Calculated properties

## (110)-oriented cubic AcOH surface in F-43m, no. 216, 10.3 Å film
SCAN results
electron affinity (EA): 0.67 eV

## monoclinic CsV5Se8 in C2/m, no. 12, Sb_Se (site 4 of 4), 1 in 24
PBEsol results
remark: doubtful
unit-cell edge length a: 18.14 Å
b lattice parameter: 3.424 Å
c: 9.247 Å
average distance from the dopant site to its 3 nearest neighbors: 2.666 Å
volume change per atom: 0.725 %

## trigonal ZrTi5C6 in P-3m1, no. 164
HSEsol results
density of electronic states g(E) within roughly 0.4 eV on either side of the Fermi level: 0.107 states/eV per atom

## BaPbCl4 in P4/mmm, (101) surface, 8.2 Å film
v2-sregTM results
ionisation energy: 7.00 eV

## monoclinic CaV4O10 in Pm, no. 6, Cr_V (site 2 of 4), 1 in 8
PBEsol+DMFT results
remark: doubtful: differences from other cells or methods may come from unequal k-meshes, smearings or other settings
largest long-lived d-shell local moment in the paramagnetic state: 0.996 μB
largest instantaneous d-shell magnetic moment: 1.750 μB

## (110)-oriented cubic RhNiCuGa surface in F-43m, no. 216, 8.2 Å film
EV93 results
remark: doubtful
density of electronic states g(E) within roughly 0.2 eV on either side of the Fermi level: 0.772 states/eV per atom

## YIn6GaN8 in P-42m, neutral Li interstitial, 32-atom cell, from the pure elements
MACE-MPA-0 (machine-learned potential) results
defect formation enthalpy ΔH_f: -0.10 eV

## CdCl2-type CoCl2
LDA results
volume per atom: 18.3 A^3/atom
experiment: volume 21.09 Å³/atom (diffraction)

## (100)-oriented tetragonal AuAsO4 surface in I-4, no. 82, 9.0 Å film
LDA results
remark: doubtful: it includes the strain energy of another functional's geometry
surface formation energy: 0.43 J m⁻²

## TiV2, (10-10) film, about 13 Å thick, with Ta for the outermost V
PBEsol results
E_vac − E_F: 4.05 eV

## trigonal VPt3Te8 in P-3m1, no. 164, v_Te[0] (site 1 of 4), 36-atom cell
TASK results
density of electronic states g(E) within roughly 0.4 eV on either side of the Fermi level: 0.340 states/eV per atom
spin polarization near the Fermi level: 39.57 %
total magnetic moment per cell: 6.104 μB
maximum local spin moment: 2.514 μB

## (110)-oriented tetragonal V3W5 surface in P4/mmm, no. 123, 6.5 Å film
r²SCAN results
E_vac − E_F: 4.90 eV

## (110)-oriented cubic RbKCl2 surface in Fm-3m, no. 225, 8.1 Å film
HSE06 results
mean nearest-neighbour (NN) spacing: 3.321 Å
vertical distance between the film's topmost and bottommost nuclei: 5.577 Å
shortest interatomic contact: 3.245 Å

## TaPtZn2 in P4mm, Mn substituting for Ta, 1 in 8
r2SCAN+rVV10 results
density of electronic states g(E) within roughly 0.4 eV on either side of the Fermi level: 0.340 states/eV per atom
spin polarization near the Fermi level: -0.91 %
total magnetic moment per cell: 2.751 μB
maximum local spin moment: 3.559 μB

## (11-20)-oriented trigonal MoAlN2 surface in P3m1, no. 156, 7.5 Å film
r²SCAN results
mean nearest-neighbour (NN) spacing: 1.875 Å
vertical distance between the film's topmost and bottommost nuclei: 6.097 Å
shortest interatomic contact: 1.808 Å

## (11-20)-oriented trigonal TlCoBiCl6 surface in P312, no. 149, 13.4 Å film
HSE06 results
electron affinity (EA): 3.49 eV

## trigonal Hf3Ti3C2N4 in P3m1, no. 156, Mo_Hf (site 2 of 3), 1 in 12
HSE12s results
density of electronic states g(E) within roughly 0.4 eV on either side of the Fermi level: 0.238 states/eV per atom

## CaMgGe in P4/nmm
r²SCAN results
formation enthalpy: -0.63 eV per atom

## Cs3MnH5 in I4/mcm
mBEEF results
calculated widest DOS gap near the Fermi level E_F: 2.507 eV
calculated electronic gap between occupied and empty levels: 2.507 eV

## Rb2O in R-3m
TASK results
calculated widest DOS gap near the Fermi level E_F: 2.508 eV
calculated electronic gap between occupied and empty levels: 2.508 eV

## (110)-oriented tetragonal FePd2Zn surface in P4/mmm, no. 123, 3.9 Å film
PBEsol results
magnetic moment per atom: 0.83 μB/atom

## (100)-oriented orthorhombic YBO2Se surface in Cmc21, no. 36, 11.2 Å film
HSE06 results
calculated electronic band gap: 3.69 eV
experiment: bulk YBO2Se (Cmc21): band gap 3.45 eV (optical)

## monoclinic CaNb2O6 in C2/m, no. 12
HSE06 results
remark: doubtful: the cells may differ in a second way, such as a distortion that only some of them made, so their differences needn't come from the stated change
volume per atom: 13.8 A^3/atom
experiment: CaNb2O6 (Pbcn): volume 12.41 Å³/atom (diffraction)

## MoFe2Al in Fm-3m, Cr substituting for Mo, 1 in 8
MVS results
remark: not the ground state; doubtful
density of electronic states g(E) within roughly 0.4 eV on either side of the Fermi level: 0.945 states/eV per atom
spin polarization near the Fermi level: -39.32 %
total magnetic moment per cell: 27.33 μB
maximum local spin moment: 3.069 μB

## triclinic Li5CuO4 in P-1, no. 2
HSE06 results
unit-cell edge length a: 3.417 Å
b lattice parameter: 4.843 Å
c: 5.504 Å
ρ: 3.058 g/cm³
mean nearest-neighbour (NN) spacing: 1.884 Å
shortest interatomic contact: 1.840 Å

## tetragonal SrNi2Ga2 in I4/mmm, no. 139
r²SCAN results
density of electronic states g(E) within roughly 0.2 eV on either side of the Fermi level: 0.702 states/eV per atom

## Mn5Fe, (010) film, about 11 Å thick, with Cr for the outermost Mn
PBEsol results
remark: doubtful
density of electronic states g(E) within roughly 0.2 eV on either side of the Fermi level: 1.171 states/eV per atom
spin polarization near the Fermi level: 4.79 %
maximum local spin moment: 1.960 μB

## monoclinic Hf4SnSe9Te in Cm, no. 8, sheet, 2 layers
r2SCAN+D3(BJ) results
cleavage energy: 0.34 J m⁻²

## Sr3Au2Sn2 in C2/m
PBEsol results
B_0: 43 GPa

## ZrSn4S6Se4 in P3m1, N substituting for S (site 4 of 6), 1 in 18
r2SCAN+rVV10 results
remark: doubtful: it includes the strain energy of another functional's geometry
substitutional energy: 3.03 eV

## hexagonal Ba3In3Ga2 in P63/mmc, no. 194, V_In[0], 32-atom cell
PBEsol results
density of electronic states g(E) within roughly 0.4 eV on either side of the Fermi level: 0.574 states/eV per atom

## (001)-oriented cubic TaSi surface in P213, no. 198, 10.0 Å film
PBEsol results
surface formation energy: 2.46 J m⁻²